Calculations on SnGeO4 (#141) with rigid-ion Morse (force field) yield an elastic stiffness constant C44 of 59.57 GPa, a Hill-averaged Poisson ratio of 0.364, a polycrystalline P-wave velocity of 6.756 km/s, a polycrystalline shear wave velocity of 3.122 km/s and a Debye temperature derived from elastic moduli of 461.4 K.

With r²SCAN, we obtain for Cu4ScInAl2S4Se4 (#5) an atomic volume of 21.2 Å3/atom.

With PBEsol, we obtain for SnSeO5 (#15) a median photon energy of the optical transitions of 7.944 eV.

With PBEsol, we obtain for LaCu3O4 (#223) (at 8 GPa) an atomic volume of 11.1 Å3/atom.

Calculations on DyPd2Pb (#225) with PBEsol+SOC yield a total magnetic moment per atom of 1.17 μB per atom.

With r²SCAN, we obtain for Bi2RuFeO6 (P4/mmm) (at 5 GPa) an atomic volume of 11.9 Å3/atom.

Calculations on Rb6GaBAs4 (C2) with PBEsol yield a me* of 0.31 m_e.

With HSE06, we obtain for TaCo2 (#227) (uniaxial [111] strain of -4.5%) a total magnetic moment per atom of 1.41 μB per atom.

With r²SCAN, we obtain for W3N (P6322) a unit-cell parameter a of 5.088 angstrom, a cell length c of 4.740 angstrom, a theoretical density of 17.67 g/cm³, an average nearest-neighbor distance of 2.098 angstrom, a shortest N–neighbor distance in the first coordination shell of 2.098 angstrom and a distance from nitrogen to the furthest atom in its first coordination sphere of 2.098 angstrom.

Calculations on Hf3Sn (#223) with r2SCAN+SOC yield a formation energy of -0.24 eV/atom.

With LAK, we obtain for SrTlO6I (#149) a calculated energy band gap of 2.38 eV.

Measurements on CdTe (F-43m) find a Poisson's ratio of 0.4. Measurements on CdTe (cubic, F-43m) find a Debye temperature of 160 K. Measurements on CdTe (zincblende, F-43m) find a longitudinal speed of sound of 3.35 km/s and a transverse speed of sound of 1.7 km/s (300 K). Calculations on wurtzite CdTe with PET-OMat-S+D3(BJ) (machine-learned potential) yield an elastic stiffness constant C44 of 10.32 GPa, a Hill-averaged Poisson ratio of 0.363, a polycrystalline P-wave velocity of 3.149 km/s, a polycrystalline shear wave velocity of 1.459 km/s and a Debye temperature derived from elastic moduli of 150.0 K.

With PBEsol+DMFT, we obtain for TaMnIr2 (#47) (at 2 GPa) (remark: not the ground state) a largest persistent d-electron local moment in the paramagnet of 2.003 μB and a maximum equal-time d-shell moment of 2.671 μB.

Experiment gives AlN (P63mc) a volume of 10.43 Å³/atom (diffraction). With r²SCAN, we obtain for wurtzite AlN (P63mc) an atomic volume of 10.4 Å3/atom.

With BEEF-vdW, we obtain for Rn (#194) a bulk modulus K of 3 GPa.

With HSE06+D3, we obtain for C4H3As3 (Pc) an atomic volume of 18.1 Å3/atom.